DFT results

With PBEsol, we obtain for TiRhAl2 (I4/mmm) (at 4.5 GPa) (remark: without LO-TO splitting) a highest optical phonon frequency at Γ of 365 cm⁻¹. Calculations on orthorhombic GaO4ScZn (Imma, no. 74) with PBEsol (remark: without LO-TO splitting) yield a highest optical phonon frequency at Γ of 653 cm⁻¹. With PET-OMat-S (machine-learned potential), we obtain for orthorhombic ScSrZn4 (Pmmm, no. 47) (lattice fixed to that of CaScZn4) (remark: without LO-TO splitting) a highest optical phonon frequency at Γ of 234 cm⁻¹. Calculations on Ca2RhPt3 (R-3m) with PET-OMat-S (machine-learned potential) (remark: without LO-TO splitting) yield a highest optical phonon frequency at Γ of 230 cm⁻¹. With r2SCAN, we obtain for monoclinic Au2Pt (C2/m, no. 12) (uniaxially strained by +1.2% along [100]) (remark: without LO-TO splitting) a highest optical phonon frequency at Γ of 156 cm⁻¹. Calculations on antiperovskite Sr3PbO (Pm-3m) (-1% biaxial strain in the (110) plane) with r2SCAN (remark: without LO-TO splitting) yield a highest optical phonon frequency at Γ of 259 cm⁻¹. With r2SCAN, we obtain for tetragonal GaIn2Sb3 (I-4m2, no. 119) (remark: without LO-TO splitting) a highest optical phonon frequency at Γ of 204 cm⁻¹. Calculations on MgCd3S2Se2 (R3m) (+1% biaxial strain in the (0001) plane) with HSE06 (remark: without LO-TO splitting) yield a highest optical phonon frequency at Γ of 300 cm⁻¹. With HSE06, we obtain for tetragonal HfMgSc2 (P4/mmm, no. 123) (remark: without LO-TO splitting) a highest optical phonon frequency at Γ of 246 cm⁻¹. Calculations on tetragonal Bi3KMg4 (P4/mmm, no. 123) with r2SCAN (remark: without LO-TO splitting) yield a highest optical phonon frequency at Γ of 262 cm⁻¹. Calculations on CuPt-ordered GaAlAs2 (R3m) (at 1 GPa) with r2SCAN (remark: without LO-TO splitting) yield a highest optical phonon frequency at Γ of 369 cm⁻¹. With r2SCAN, we obtain for tetragonal Bi2Mg2Sr (I4/mmm, no. 139) (+2% equibiaxial strain in (001)) (remark: without LO-TO splitting) a highest optical phonon frequency at Γ of 242 cm⁻¹. Calculations on zinc-blende GaSb (F-43m, no. 216) (-2% equibiaxial strain in (001)) with PET-OMat-S (machine-learned potential) (remark: without LO-TO splitting) yield a highest optical phonon frequency at Γ of 218 cm⁻¹. Measurements on GaSb (F-43m) find a highest zone-centre phonon of 226 cm⁻¹ (by Raman scattering, on a bulk sample). Calculations on B2 RhAl (Pm-3m) (-3% biaxial strain in the (110) plane) with CHGNet 0.3.0 (machine-learned potential) (remark: without LO-TO splitting) yield a highest optical phonon frequency at Γ of 236 cm⁻¹. With r2SCAN, we obtain for Pd3Zn (I4/mmm) (remark: without LO-TO splitting) a highest optical phonon frequency at Γ of 217 cm⁻¹. With r²SCAN+rVV10, we obtain for rhombohedral Sn2Te3 (R-3m, no. 166) (remark: without LO-TO splitting) a highest optical phonon frequency at Γ of 173 cm⁻¹. Calculations on tetragonal BLaNTi (P4/nmm, no. 129) with MACE-MPA-0 (machine-learned potential) (remark: without LO-TO splitting) yield a highest optical phonon frequency at Γ of 1105 cm⁻¹. Calculations on trigonal CdCsLiO2 (P3m1, no. 156) with MACE-MPA-0 (machine-learned potential) (remark: without LO-TO splitting) yield a highest optical phonon frequency at Γ of 459 cm⁻¹. Calculations on Cd5STe4 (I-4) (+3.38% shear strain between [001] and [110]) with HSE06 (remark: without LO-TO splitting) yield a highest optical phonon frequency at Γ of 251 cm⁻¹. Calculations on cubic B6Y (Pm-3m, no. 221) with rev-vdW-DF2 (remark: without LO-TO splitting) yield a highest optical phonon frequency at Γ of 1343 cm⁻¹. With PBEsol, we obtain for Ni3Co4Ge2 (P-3m1) (remark: without LO-TO splitting) a highest optical phonon frequency at Γ of 291 cm⁻¹. Calculations on B2 MnPd (Pm-3m) (+2% biaxial strain in the (110) plane, other dimensions held) with r2SCAN (remark: not the ground state; without LO-TO splitting) yield a highest optical phonon frequency at Γ of 194 cm⁻¹. Calculations on HfZrSe3Te (P3m1) with r²SCAN+D3(BJ) (remark: without LO-TO splitting) yield a highest optical phonon frequency at Γ of 256 cm⁻¹. Calculations on TaAlSeCl4 (C2) with r2SCAN (remark: without LO-TO splitting) yield a highest optical phonon frequency at Γ of 349 cm⁻¹.